V2SbS (R3m) was studied in MACE-MPA-0 (machine-learned potential) (remark: without LO-TO splitting), where its maximum zone-center phonon frequency (no LO-TO splitting) equals 354 cm⁻¹.

A15 V3Pt (#223) was studied in CHGNet 0.3.0 (machine-learned potential) (remark: without LO-TO splitting), where its maximum zone-center phonon frequency (no LO-TO splitting) equals 143 cm⁻¹.

trigonal Ti6N (#162) was studied in PET-OMAD-S (machine-learned potential) (remark: without LO-TO splitting), where its maximum zone-center phonon frequency (no LO-TO splitting) equals 565 cm⁻¹.

Within DFT-HSE06, rhombohedral CdNiC2O6 (#148) (ε_biax = +2% in the (0001) plane, all other strains zero) (remark: without LO-TO splitting) is found to have a maximum zone-center phonon frequency (no LO-TO splitting) of 1434 cm⁻¹.

Within DFT-PBEsol, α-ThSi2-type lanthanum digermanide (remark: without LO-TO splitting) is found to have a maximum zone-center phonon frequency (no LO-TO splitting) of 219 cm⁻¹.

moganite (silica) was studied in r2SCAN+D3(BJ)-ATM (remark: without LO-TO splitting), where its maximum zone-center phonon frequency (no LO-TO splitting) equals 1199 cm⁻¹. Measurements on SiO2 (P42/mnm) find a highest zone-centre phonon of 966.2 cm⁻¹ (Raman).

In4P2AsSb (P-4m2) was studied in PET-OMat-S (machine-learned potential) (remark: without LO-TO splitting), where its maximum zone-center phonon frequency (no LO-TO splitting) equals 287 cm⁻¹.

Within PET-OMat-S (machine-learned potential), wolframite-type gallium tantalate (remark: without LO-TO splitting) is found to have a maximum zone-center phonon frequency (no LO-TO splitting) of 803 cm⁻¹.

Within PET-OMat-S (machine-learned potential), WGeSi (P4/mmm) (remark: without LO-TO splitting) is found to have a maximum zone-center phonon frequency (no LO-TO splitting) of 409 cm⁻¹.

tetragonal TiPd2Sn (#123) was studied in DFT-PBEsol (remark: without LO-TO splitting), where its maximum zone-center phonon frequency (no LO-TO splitting) equals 238 cm⁻¹.

tetragonal Ag2CdSnSe4 (#121) (ε_biax = +4.5% in the (110) plane, all other strains zero) was studied in DFT-r2SCAN (remark: without LO-TO splitting), where its maximum zone-center phonon frequency (no LO-TO splitting) equals 207 cm⁻¹.

tetragonal B3As2Sb (#119) (under an applied pressure of 2.5 GPa) was studied in DFT-PBEsol (remark: without LO-TO splitting), where its maximum zone-center phonon frequency (no LO-TO splitting) equals 701 cm⁻¹.

orthorhombic germanium telluride (#63) was studied in HSE06+D3(BJ) (remark: without LO-TO splitting), where its maximum zone-center phonon frequency (no LO-TO splitting) equals 285 cm⁻¹. In the lab, GeTe (R3m) shows a highest zone-centre phonon of 123 cm⁻¹ (Raman).

Within DFT-r2SCAN, Co2HfGa (P4/mmm) (+3% biaxial strain in the (001) plane, other dimensions held) (remark: without LO-TO splitting) is found to have a maximum zone-center phonon frequency (no LO-TO splitting) of 206 cm⁻¹.

Within DFT-PBEsol, tetragonal Al3PAs2 (#139) (remark: without LO-TO splitting) is found to have a maximum zone-center phonon frequency (no LO-TO splitting) of 290 cm⁻¹.

Within DFT-HSE06, Hf2VC2 (R-3m) (remark: without LO-TO splitting) is found to have a maximum zone-center phonon frequency (no LO-TO splitting) of 659 cm⁻¹.

Ti2SnN (R-3m) (on the lattice of Ti2GeN) was studied in DFT-r2SCAN (remark: without LO-TO splitting), where its maximum zone-center phonon frequency (no LO-TO splitting) equals 659 cm⁻¹.

tetragonal Sc2RuPt (#123) was studied in PET-OMAD-S (machine-learned potential) (remark: without LO-TO splitting), where its maximum zone-center phonon frequency (no LO-TO splitting) equals 336 cm⁻¹.

Within PET-MAD-S 1.6 (machine-learned potential), tetragonal rubidium tetrabromozincate (#139) (remark: without LO-TO splitting) is found to have a maximum zone-center phonon frequency (no LO-TO splitting) of 157 cm⁻¹.

Within DFT-PBEsol, rhombohedral ordered Cd0.2Hg0.4Mg0.4Te (#160) (remark: without LO-TO splitting) is found to have a maximum zone-center phonon frequency (no LO-TO splitting) of 264 cm⁻¹.

Within DFT-PBEsol, rutile-type zinc fluoride (remark: without LO-TO splitting) is found to have a maximum zone-center phonon frequency (no LO-TO splitting) of 506 cm⁻¹. Experimentally, ZnF2 (P42/mnm) has a highest zone-centre phonon of 522 cm⁻¹ (polarized Raman scattering at room temperature).

trigonal SrSbBiO6 (#149) (+3% strain along [11-20], no Poisson relaxation) was studied in DFT-PBEsol (remark: without LO-TO splitting), where its maximum zone-center phonon frequency (no LO-TO splitting) equals 602 cm⁻¹.

monoclinic magnesium orthotitanate (#12) was studied in r2SCAN+D3(BJ) (remark: without LO-TO splitting), where its maximum zone-center phonon frequency (no LO-TO splitting) equals 754 cm⁻¹. Experimentally, Mg2TiO4 (alloy, Fd-3m) has a highest zone-centre phonon of 728 cm⁻¹ (Raman spectroscopy).

Within PET-OMat-S (machine-learned potential), 9R-BaRuO3 (R-3m) (-1.2% uniaxial strain along [11-20]) (remark: without LO-TO splitting) is found to have a maximum zone-center phonon frequency (no LO-TO splitting) of 590 cm⁻¹. As measured, unstrained BaRuO3 (9-layer polytype, R-3m) has a highest zone-centre phonon of 625 cm⁻¹ (single crystal, 300 K, Raman scattering).